Relaxed structures from a DFT study of N on O's site in ZrO2 (Pca21)

They can include metastable forms and reference structures, such as a clean host or a free molecule. Learned potentials proposed many of the starting structures, and made any amorphous part.

A periodic cell (NO63Zr32, charge +3), relaxed in r2SCAN with forces of up to 0.35 eV/Å left:
96
Lattice="10.5722 0 0 5.2861 -10.1442 0 5.2861 0 -10.1948" pbc="T T T"
Zr 15.986 -3.915 -10.18
O 14.702 -9.977 -8.952
O 6.625 -0.146 -8.996
O 19.936 -9.938 -8.938
O 11.921 -5.278 -8.946
O 17.301 -5.266 -8.893
O 14.612 -5.047 -8.907
O 9.293 -4.786 -8.927
O 12.028 -0.169 -8.928
O 16.514 -7.916 -8.398
O 8.811 -7.301 -8.427
O 5.966 -2.901 -8.359
O 11.274 -2.898 -8.407
O 13.929 -2.226 -8.407
O 8.576 -2.058 -8.308
O 13.376 -7.294 -8.199
Zr 13.17 -9.347 -7.679
Zr 18.334 -8.941 -7.665
Zr 13.04 -3.905 -7.666
Zr 7.753 -3.828 -7.665
Zr 5.084 -1.198 -7.664
Zr 15.789 -6.205 -7.56
Zr 10.332 -6.078 -7.591
Zr 10.488 -1.22 -7.634
N 12.097 -7.527 -7.535
O 9.129 -9.948 -6.395
O 6.527 -5.22 -6.359
O 9.153 -4.864 -6.36
O 14.465 -4.83 -6.365
O 6.513 -0.187 -6.392
O 11.802 -0.148 -6.381
O 14.488 -10.009 -6.314
O 11.813 -5.195 -6.331
O 12.484 -7.807 -6.163
O 7.204 -7.899 -5.877
O 9.88 -7.277 -5.869
O 12.508 -2.84 -5.884
O 15.126 -7.252 -5.837
O 7.231 -2.879 -5.814
O 9.887 -2.206 -5.825
O 4.59 -2.148 -5.818
Zr 10.661 -8.997 -5.103
Zr 16.033 -8.944 -5.088
Zr 8.106 -6.261 -5.071
Zr 13.432 -6.126 -5.069
Zr 10.757 -3.862 -5.06
Zr 5.466 -3.833 -5.088
Zr 8.114 -1.229 -5.058
Zr 13.363 -1.183 -5.11
O 6.713 -0.161 -3.857
O 14.65 -9.96 -3.815
O 9.357 -9.949 -3.832
O 6.725 -5.258 -3.827
O 12.036 -5.237 -3.782
O 9.392 -4.911 -3.809
O 14.659 -4.868 -3.817
O 12.014 -0.163 -3.841
O 11.326 -7.912 -3.403
O 13.949 -7.281 -3.364
O 6.02 -7.955 -3.27
O 8.659 -7.278 -3.274
O 6.02 -2.871 -3.273
O 11.324 -2.87 -3.285
O 3.36 -2.186 -3.28
O 8.664 -2.219 -3.289
Zr 13.05 -8.949 -2.594
Zr 5.125 -6.274 -2.572
Zr 7.781 -3.907 -2.564
Zr 5.129 -1.187 -2.566
Zr 10.418 -1.209 -2.588
Zr 7.777 -8.963 -2.544
Zr 10.434 -6.263 -2.537
Zr 13.07 -3.868 -2.517
O 9.15 -9.966 -1.286
O 14.423 -9.986 -1.31
O 6.514 -5.287 -1.295
O 3.868 -4.922 -1.277
O 9.14 -4.886 -1.271
O 1.224 -0.227 -1.327
O 6.516 -0.193 -1.301
O 11.773 -5.259 -1.245
O 12.478 -7.923 -0.79
O 4.559 -7.302 -0.764
O 7.145 -7.991 -0.656
O 9.786 -7.293 -0.708
O 1.924 -2.909 -0.69
O 7.207 -2.904 -0.739
O 4.55 -2.207 -0.747
O 9.865 -2.201 -0.737
Zr 5.352 -9.078 -0.169
Zr 8.018 -6.239 -0.078
Zr 2.813 -1.215 -0.051
Zr 10.759 -8.964 -0.045
Zr 13.377 -6.249 -0.008
Zr 5.44 -3.9 -0.042
Zr 8.078 -1.218 -0.023

A periodic cell (NO63Zr32, charge +3), relaxed in r2SCAN with forces of up to 0.30 eV/Å left:
96
Lattice="10.5722 0 0 5.2861 -10.1442 0 5.2861 0 -10.1948" pbc="T T T"
Zr 8.069 -1.194 -10.183
O 9.244 -4.744 -8.964
O 11.967 -10.075 -8.936
O 14.702 -9.974 -8.917
O 19.95 -9.913 -8.941
O 11.913 -5.333 -8.942
O 17.248 -5.252 -8.91
O 14.597 -4.907 -8.93
O 12.025 -0.182 -8.918
O 16.61 -7.91 -8.416
O 8.826 -7.267 -8.387
O 13.827 -7.312 -8.413
O 11.266 -2.928 -8.399
O 5.993 -2.811 -8.414
O 13.929 -2.169 -8.372
O 8.581 -2.084 -8.302
Zr 13.25 -9.086 -7.663
Zr 18.35 -8.939 -7.668
Zr 15.673 -6.25 -7.66
Zr 10.319 -5.97 -7.668
Zr 13.05 -3.879 -7.681
Zr 7.697 -3.827 -7.669
Zr 10.478 -1.218 -7.653
Zr 5.119 -1.14 -7.654
N 11.135 -7.861 -6.76
O 14.505 -9.968 -6.358
O 9.158 -9.945 -6.368
O 6.453 -5.25 -6.375
O 11.801 -5.199 -6.368
O 9.119 -4.89 -6.381
O 14.439 -4.838 -6.377
O 6.63 -0.271 -6.373
O 11.815 -0.151 -6.38
O 12.373 -7.827 -6.006
O 7.262 -7.903 -5.861
O 10.133 -7.267 -5.888
O 15.059 -7.307 -5.884
O 12.516 -2.857 -5.866
O 7.238 -2.935 -5.783
O 9.895 -2.199 -5.831
O 4.612 -2.133 -5.823
Zr 16.05 -8.947 -5.091
Zr 8.002 -6.196 -5.059
Zr 13.421 -6.134 -5.087
Zr 10.755 -3.866 -5.068
Zr 5.436 -3.84 -5.098
Zr 8.136 -1.236 -5.112
Zr 13.361 -1.193 -5.106
Zr 10.747 -9.182 -5.04
O 9.346 -10.009 -3.792
O 14.648 -9.965 -3.845
O 6.701 -5.261 -3.827
O 12.01 -5.256 -3.811
O 9.359 -4.915 -3.844
O 14.643 -4.89 -3.831
O 6.718 -0.238 -3.823
O 12.011 -0.171 -3.83
O 8.665 -7.303 -3.368
O 13.936 -7.286 -3.35
O 11.305 -7.982 -3.343
O 6.016 -7.946 -3.283
O 11.301 -2.884 -3.29
O 3.355 -2.223 -3.293
O 8.656 -2.218 -3.29
O 5.989 -2.91 -3.239
Zr 13.047 -8.954 -2.581
Zr 5.11 -6.275 -2.55
Zr 10.422 -6.284 -2.576
Zr 10.407 -1.207 -2.594
Zr 7.783 -8.964 -2.545
Zr 7.781 -3.892 -2.549
Zr 13.053 -3.883 -2.526
Zr 5.107 -1.234 -2.51
O 14.43 -9.975 -1.311
O 6.511 -5.274 -1.296
O 11.776 -5.271 -1.27
O 3.856 -4.921 -1.286
O 9.152 -4.897 -1.292
O 1.211 -0.235 -1.301
O 6.502 -0.193 -1.278
O 9.124 -9.973 -1.249
O 12.501 -7.942 -0.768
O 9.82 -7.306 -0.79
O 7.147 -7.962 -0.709
O 4.557 -7.278 -0.74
O 1.927 -2.892 -0.711
O 7.205 -2.89 -0.725
O 4.531 -2.201 -0.706
O 9.849 -2.192 -0.748
Zr 5.371 -9.045 -0.177
Zr 5.442 -3.9 -0.062
Zr 10.756 -8.963 -0.031
Zr 8.082 -6.273 -0.049
Zr 13.349 -6.246 -0.009
Zr 10.709 -3.897 -0.028
Zr 8.085 -1.2 -0.011

A periodic cell (NO63Zr32, charge +5), relaxed in r2SCAN with forces of up to 0.25 eV/Å left:
96
Lattice="10.5722 0 0 5.2861 -10.1442 0 5.2861 0 -10.1948" pbc="T T T"
Zr 16.036 -8.973 -10.181
Zr 10.743 -3.957 -10.173
Zr 15.948 -3.828 -10.185
Zr 8.213 -1.28 -10.177
N 9.796 -7.649 -9.082
O 14.736 -10.024 -8.887
O 19.951 -9.931 -8.906
O 11.977 -5.393 -8.854
O 17.193 -5.243 -8.899
O 9.261 -4.94 -8.907
O 14.607 -4.911 -8.913
O 12.004 -0.268 -8.89
O 6.753 -0.057 -8.887
O 8.69 -7.319 -8.49
O 16.677 -7.926 -8.402
O 13.941 -7.353 -8.445
O 6 -2.832 -8.38
O 13.941 -2.176 -8.398
O 11.264 -3.011 -8.341
O 8.667 -2.186 -8.314
Zr 7.72 -3.86 -7.663
Zr 13.262 -9.044 -7.555
Zr 15.664 -6.274 -7.626
Zr 13.106 -3.863 -7.633
Zr 10.459 -1.279 -7.611
Zr 5.132 -1.188 -7.59
Zr 18.233 -9.131 -7.543
Zr 10.475 -5.95 -7.42
O 6.518 -5.271 -6.378
O 14.426 -4.925 -6.362
O 6.541 -0.146 -6.363
O 9.154 -9.963 -6.336
O 14.483 -9.996 -6.323
O 11.829 -5.127 -6.259
O 9.181 -4.801 -6.345
O 11.79 -0.184 -6.335
O 12.378 -7.799 -6.108
O 9.804 -7.27 -5.987
O 7.188 -7.934 -5.845
O 15.085 -7.319 -5.845
O 7.224 -2.877 -5.849
O 12.524 -2.81 -5.845
O 4.587 -2.19 -5.836
O 9.89 -2.153 -5.745
Zr 10.741 -8.943 -5.124
Zr 8.092 -6.255 -5.112
Zr 13.365 -6.262 -5.061
Zr 5.466 -3.871 -5.125
Zr 8.076 -1.213 -5.071
Zr 16.035 -8.936 -5.031
Zr 10.77 -3.79 -4.982
Zr 13.407 -1.191 -5.039
O 9.405 -9.939 -3.794
O 14.622 -9.947 -3.823
O 6.723 -5.26 -3.833
O 12.05 -5.223 -3.77
O 9.365 -4.894 -3.819
O 14.665 -4.851 -3.849
O 6.716 -0.163 -3.824
O 12.025 -0.146 -3.81
O 11.385 -7.867 -3.428
O 8.674 -7.294 -3.347
O 14.017 -7.26 -3.256
O 6.038 -2.878 -3.294
O 3.401 -2.176 -3.251
O 8.675 -2.214 -3.264
O 6.029 -7.958 -3.2
O 11.363 -2.853 -3.221
Zr 5.207 -6.169 -2.69
Zr 7.86 -8.978 -2.551
Zr 13.063 -8.944 -2.583
Zr 10.404 -6.256 -2.59
Zr 5.18 -1.18 -2.551
Zr 10.403 -1.182 -2.625
Zr 7.778 -3.89 -2.534
Zr 13.114 -3.86 -2.526
O 14.533 -9.9 -1.299
O 6.49 -5.324 -1.253
O 11.698 -5.194 -1.294
O 3.883 -5.067 -1.302
O 9.13 -4.893 -1.263
O 1.379 -0.415 -1.328
O 6.566 -0.157 -1.259
O 9.202 -9.988 -1.235
O 12.528 -7.884 -0.776
O 9.826 -7.326 -0.808
O 7.099 -8.014 -0.663
O 7.227 -2.915 -0.691
O 4.604 -2.276 -0.742
O 9.893 -2.115 -0.732
O 2.017 -3.012 -0.605
Zr 5.627 -9.342 -0.146
O 4.485 -7.336 -0.13
Zr 13.096 -6.075 -0.095
Zr 8.119 -6.286 -0.012
Zr 8.094 -1.197 -0.024

A periodic cell (NO63Zr32, charge +4, atomic moments summing to 0.8 μB), relaxed in r2SCAN with forces of up to 0.22 eV/Å left:
96
Lattice="10.5722 0 0 5.2861 -10.1442 0 5.2861 0 -10.1948" pbc="T T T"
Zr 8.043 -1.199 -10.172
Zr 13.366 -1.198 -10.191
O 11.906 -5.321 -8.956
O 9.223 -4.696 -8.979
O 11.962 -10.087 -8.941
O 14.719 -9.989 -8.92
O 19.948 -9.914 -8.92
O 17.249 -5.244 -8.902
O 14.59 -4.916 -8.928
O 12.027 -0.177 -8.911
O 16.626 -7.896 -8.435
O 8.857 -7.261 -8.429
O 13.844 -7.32 -8.41
O 11.262 -2.935 -8.401
O 5.987 -2.804 -8.411
O 13.926 -2.173 -8.363
O 8.567 -2.067 -8.28
Zr 13.286 -9.112 -7.699
Zr 18.351 -8.937 -7.667
Zr 15.684 -6.247 -7.655
Zr 10.289 -5.913 -7.743
Zr 13.048 -3.879 -7.68
Zr 7.679 -3.813 -7.657
Zr 10.483 -1.226 -7.643
Zr 5.112 -1.138 -7.636
N 11.405 -7.679 -6.828
O 6.436 -5.219 -6.366
O 11.784 -5.22 -6.366
O 9.111 -4.955 -6.372
O 14.44 -4.816 -6.373
O 6.587 -0.191 -6.364
O 11.813 -0.146 -6.372
O 14.505 -9.971 -6.35
O 9.149 -9.93 -6.333
O 10.271 -7.473 -6.116
O 12.442 -7.871 -5.98
O 7.275 -7.88 -5.893
O 15.083 -7.283 -5.873
O 12.502 -2.865 -5.87
O 7.215 -2.904 -5.788
O 9.876 -2.221 -5.843
O 4.603 -2.112 -5.807
Zr 16.054 -8.939 -5.087
Zr 13.458 -6.099 -5.059
Zr 10.746 -3.877 -5.067
Zr 5.422 -3.821 -5.088
Zr 8.14 -1.225 -5.114
Zr 13.34 -1.207 -5.093
Zr 7.942 -6.178 -5.031
Zr 10.701 -9.255 -4.919
O 14.657 -9.96 -3.838
O 12.002 -5.261 -3.807
O 6.685 -5.235 -3.81
O 9.345 -4.928 -3.84
O 14.641 -4.888 -3.821
O 6.727 -0.255 -3.801
O 12.02 -0.153 -3.818
O 9.343 -10.062 -3.733
O 8.716 -7.361 -3.456
O 11.317 -7.982 -3.371
O 13.947 -7.291 -3.358
O 6.049 -7.915 -3.304
O 11.297 -2.881 -3.305
O 3.35 -2.245 -3.289
O 8.655 -2.215 -3.307
O 5.984 -2.916 -3.223
Zr 13.06 -8.95 -2.57
Zr 10.417 -6.283 -2.576
Zr 10.405 -1.211 -2.588
Zr 7.783 -8.959 -2.521
Zr 5.109 -6.276 -2.538
Zr 7.786 -3.879 -2.542
Zr 13.04 -3.884 -2.515
Zr 5.104 -1.274 -2.455
O 14.417 -9.981 -1.299
O 6.517 -5.277 -1.296
O 11.758 -5.27 -1.264
O 3.849 -4.925 -1.284
O 9.147 -4.91 -1.294
O 1.193 -0.226 -1.299
O 6.496 -0.187 -1.266
O 9.104 -9.985 -1.226
O 12.482 -7.928 -0.79
O 4.537 -7.288 -0.761
O 9.789 -7.328 -0.829
O 9.829 -2.205 -0.759
O 7.127 -7.961 -0.707
O 1.904 -2.888 -0.717
O 7.189 -2.873 -0.735
O 4.509 -2.211 -0.684
Zr 5.352 -9.049 -0.168
Zr 5.452 -3.898 -0.078
Zr 10.751 -8.963 -0.033
Zr 8.083 -6.277 -0.046
Zr 13.327 -6.243 -0.018
Zr 10.696 -3.897 -0.018
